crystal, space group, case, functional, result, experimental value
Ir2Si3S3, R-3, "temperature: 900, bands: hse06, carriers: holes, doping: 19", "AMSET without the carriers' screening of phonons (r²SCAN's bands fitted to HSE06's, with spin-orbit coupling)", "Seebeck coefficient calculated with AMSET at 900 K and a hole concentration of 10¹⁹ cm⁻³ 305 uV/K; maximum p-type power factor at 900 K from AMSET 11.7 μW/(cm K²); maximum p-type power factor along the best axis at 900 K from AMSET 12.9 μW/(cm K²); p-type power factor anisotropy at 900 K (AMSET, best-axis peak over worst-axis value at the same doping) 1.2; figure of merit zT at 900 K and optimal hole doping, using an assumed value of κl 0.68", -
PbHfO3, R-3, -, r²SCAN, atomic volume 17.4 A^3/atom, "PbHfO3 (Pbam): volume = 14.10 Å³/atom (100 K, diffraction)"
Cs2AuH2I, P4/mmm, (112) surface, r²SCAN+rVV10, surface energy per unit area 0.25 J m⁻², -
LiSc2F7, I-4m2, -, r²SCAN, formation energy from the elements -4.01 eV per atom, -
Rb4Li6Mg5H7F13, Pmmm, -, the Bethe-Salpeter equation (on r²SCAN's bands), BSE binding energy of the lowest singlet exciton 0.967 eV; singlet–triplet exchange splitting of the lowest exciton 1101.6 meV; lowest bright exciton oscillator strength for optimally polarised light 16.2 per nm³; total oscillator strength per unit volume of the lowest-energy bright exciton 5.41 per nm³; E(first non-dark singlet) − E(S1) 0.000 meV; energy offset ΔE of the lowest optically bright exciton from the lowest singlet state 0.000 meV, -
Cu2CdSiTeSe3, Cm, (001) surface, r²SCAN, surface energy per unit area 0.29 J m⁻², -
ordered CdTe0.25Se0.75, Pmm2, -, "AMSET without the carriers' screening of phonons (r²SCAN's bands fitted to HSE06's, with spin-orbit coupling)", "μe (AMSET, 600 K) 185 cm²/(V s); (S²σ)_max (n-type, T = 600 K, AMSET) 3.8 μW/(cm K²); Seebeck coefficient calculated with AMSET at 600 K and an electron concentration of 10¹⁹ cm⁻³ -134 uV/K; peak n-type ZT at 600 K with an assumed lattice thermal conductivity 0.20; AMSET electron mobility along the second-best axis at 600 K 185 cm²/(V s); polar optical phonon scattering rate of electrons in the pure crystal at 600 K 73.5 per ps", -
KAg3Au2, P6/mmm, -, "phonons alone in r²SCAN, at 300 K", electron mean free path λ at 300 K (r2SCAN) 21.8 nm, -
AgZnPSe4, I-4, -, r²SCAN+rVV10, modulus of elasticity in shear 15 GPa; elastic modulus (E) 38 GPa, -
As2O3, P21, -, r²SCAN+D4, total (electronic + ionic) dielectric constant 7.0, "As2O3 (senarmontite type, Fd-3m): static permittivity = 3.3"
Li2CuBN2, P42/mnm, -, r²SCAN+rVV10, theoretical bandgap energy 2.43 eV, -
Gd2Mn2Ni5Cu3, R3m, -, GGA-PBEsol, mean spin polarization of the phonon-limited electrical conductivity -64 %; maximum spin polarization of the phonon-limited current over all directions 73 %; magnitude of the mean phonon-limited current spin polarization 64 %; lowest principal resistivity ρ_min at 300 K (phonon scattering only) 32.51 μΩ-cm, -
LiScAu6, Fm-3m, (331) surface, r²SCAN, surface energy per unit area 0.98 J m⁻², -
Cu2BeSiSe4, I-42m, -, r²SCAN's bands fitted to HSE06's (with spin-orbit coupling), "energy gap Eg of the band structure used, at the HSE06+SOC level 1.63 eV", -
ThTe2, R-3m, -, HSE06+D3, net magnetic moment μ 0.00 Bohr magnetons per atom, -
Sr2LaAgHf2Zr2O12, P1, -, r²SCAN, theoretical bandgap energy 3.68 eV, -
PbLaBi3Nb2O11Te, C2/m, (102) surface, r²SCAN, workfunction 4.44 eV, -
Zr6AlO, R-3, -, r²SCAN, bulk modulus K 114 GPa, -
ordered In0.5Ga0.5Te, R3m, "temperature: 600, bands: hse06, carriers: electrons, doping: 19", r²SCAN's bands fitted to HSE06's (with spin-orbit coupling), "energy gap Eg of the band structure used, at the HSE06+SOC level 0.65 eV", -
Re3ON, R-3m, -, r²SCAN, bulk modulus K 133 GPa, -
InZrF5, Cmce, (100) surface, r²SCAN, surface energy per unit area 0.16 J m⁻², -
LiCu2Mn6Te9, Imm2, -, r²SCAN, modulus of elasticity in shear 8 GPa; elastic modulus (E) 24 GPa, -
Co4Mn19S14, Amm2, -, r²SCAN, formation energy from the elements -0.85 eV per atom, -
Tb3Au5Zn6, Immm, -, r²SCAN, D_calc 11.79 g/cc; energy relative to competing phases -1 meV/atom; N(EF) 0.41 per eV per atom, -